First-principles data

compound  space group  system  experiment  theory  remark  result
BaZnGe  P6$_3$/mmc, no. 194  -  volume 27.68 Å³/atom (diffraction)  DFT-PBEsol  -  volume 26.8 Å³ per atom
Na6AsPS8  Pm  -  -  TPSS  doubtful: it includes the strain energy of another functional's geometry  energy of mixing from Na3AsS4 and Na3PS4 in the Pmn21 structure 0.431 meV/atom
V$_3$CrSe$_8$  R$\bar{3}$m, no. 166  two-dimensional crystal, 2-layer stack  -  vdW-DF-C09  -  work function 5.38 eV
HfTiV$_8$Si$_6$  C2, no. 5  neutral Vac$_\text{V}$, relative to the pure elements, supercell of 32 atoms  -  DFT-HSE06  doubtful: it includes the strain energy of another functional's geometry  formation energy 2.94 eV